With MACE-MPA-0 (machine-learned potential), we obtain for InGd3Mg2 (Cmmm) a volume of 27.7 Å³/atom.
Calculations on Al3VZr2 (R-3m) (spins ferromagnetic) with DFT (r2SCAN) (remark: doubtful: it includes the strain energy of another functional's geometry) yield a formation energy of -0.48 eV/atom.
Calculations on Mo4CrW5Co2 (C2/m) with hybrid DFT (HSE06) yield a density of states within about 0.4 eV of the Fermi level of 0.817 states/eV per atom.
Calculations on VWCN (P3m1) (+0.8% uniaxial strain along [1-100]) with DFT (LDA) yield a density of states within about 0.2 eV of the Fermi level of 0.551 states/eV per atom.
Calculations on Pd6Fe5Ge (Immm) with DFT (r2SCAN) yield a density of 9.859 g/cm³, a mean distance to the nearest neighbour of 2.611 Å, a lattice constant a of 3.877 Å, a lattice constant b of 7.406 Å, a lattice constant c of 11.62 Å and a mean distance from the Pd site to its 12 nearest neighbours of 2.702 Å.
Calculations on BaTiSb2 (Cmcm) with hybrid DFT (HSE06) (remark: doubtful: it includes the strain energy of another functional's geometry) yield a formation energy of -0.74 eV/atom.
As measured, VO2 (monoclinic M1, P21/c) has a bulk modulus of 213 GPa (300 K, high-pressure powder XRD). Calculations on rutile VO2 (P4_2/mnm) with DFT (r2SCAN) yield a bulk modulus of 246 GPa.
Calculations on CdGeTeO6 (P312) with r2SCAN-L yield a volume of 12.1 Å³/atom.
With PBEsol+D3, we obtain for BaCaCdSb2 (Cmc21) (+1% uniaxial strain along [100]) a calculated smallest direct gap of 0.520 eV.
Calculations on Co2NiTi (P4/mmm) with DFT (r2SCAN) (remark: doubtful) yield a net magnetic moment of 0.45 μB/atom.
Calculations on Ca2HfTiO6 (P4/mcc) with optB88-vdW yield a formation energy of -3.72 eV/atom.
Calculations on Sc4SiSe2S (Fmmm) with DFT (LDA) yield a density of states within about 0.4 eV of the Fermi level of 0.401 states/eV per atom.
With hybrid DFT (HSE06), we obtain for Mg2HfZrRh2Ga2 (Fmm2) (remark: doubtful: it includes the strain energy of another functional's geometry) a formation energy of -0.62 eV/atom.
With PBEsol+DMFT, we obtain for Cu2Co (P2_1/m) (remark: not the ground state) a largest lasting moment of a d shell in the paramagnet of 1.127 μB, a largest instantaneous moment of a d shell of 1.657 μB and a mass enhancement of the quasiparticles of 3.537.
With OFR2, we obtain for Hf7Ta (I4/mmm) (remark: doubtful: the cells may differ in a second way, such as a distortion that only some of them made, so their differences needn't come from the stated change) a density of states within about 0.2 eV of the Fermi level of 1.527 states/eV per atom.
Calculations on IrCoMoGe (F-43m) with PET-OMat-S (machine-learned potential) yield a formation energy of -0.03 eV/atom.
Calculations on GeSc2S2Te2 (Imm2) (+0.75% uniaxial strain along [010]) with r2SCAN+rVV10 yield a volume of 24.9 Å³/atom.
Calculations on AlGa4Co5 (P4/mmm) with DFT-PBEsol yield a volume of 11.4 Å³/atom.
With DFT-PBEsol, we obtain for Ta2Na2Se3S (P3m1) a volume of 19.2 Å³/atom.
With DFT (r2SCAN), we obtain for FeCr4 (I4/m) a volume of 11.3 Å³/atom.
Calculations on Zr3Sr4O10 (I4/mmm) with TM yield a calculated smallest direct gap of 3.600 eV.
Calculations on Ag3V (I4/mmm) with DFT-PBEsol (remark: not the ground state) yield a net magnetic moment of 0.68 μB/atom.
With hybrid DFT (HSE06), we obtain for CrWSi4C6 (P3m1) (+1.6% biaxial strain in the (0001) plane) a calculated band gap of 0.00 eV.
Calculations on BiMnKCl6 (P312) (spins ferromagnetic) with BEEF-vdW yield a largest spin moment on one atom of 4.485 μB.
Calculations on MgHg3S4 (P-43m) with DFT-PBEsol yield a hole mass (harmonic mean over directions) of 0.155 m_e, a shear modulus (Hill average) of 16.03 GPa, a Young's modulus (Hill average) of 44.12 GPa, an elastic constant C11 of 71.04 GPa and an elastic constant C12 of 53.65 GPa.
With MACE-MPA-0 (machine-learned potential), we obtain for Cr2Ta5 (C2/m) a bulk modulus of 232 GPa.
Calculations on MnNa2SiSe4 (P-4) (+1% biaxial strain in the (100) plane) with TASK yield a net magnetic moment of 0.00 μB/atom.
Calculations on V4CrMo (Cmmm) with DFT-PBEsol yield a bulk modulus of 223 GPa.
With r2SCAN+rVV10, we obtain for CS14 (R-3m) a hole mass (harmonic mean over directions) of 2.967 m_e.
With MACE-MPA-0 (machine-learned potential), we obtain for CuUC2 (P4/nmm) (remark: without LO-TO splitting) a highest zone-center phonon frequency of 1071 cm-1.
With PET-OMat-S+D3(BJ) (machine-learned potential), we obtain for AuAgS (C2/c) a formation energy of -0.02 eV/atom.
With WC, we obtain for Hf2TiSiO8 (Cmm2) a calculated band gap of 2.12 eV.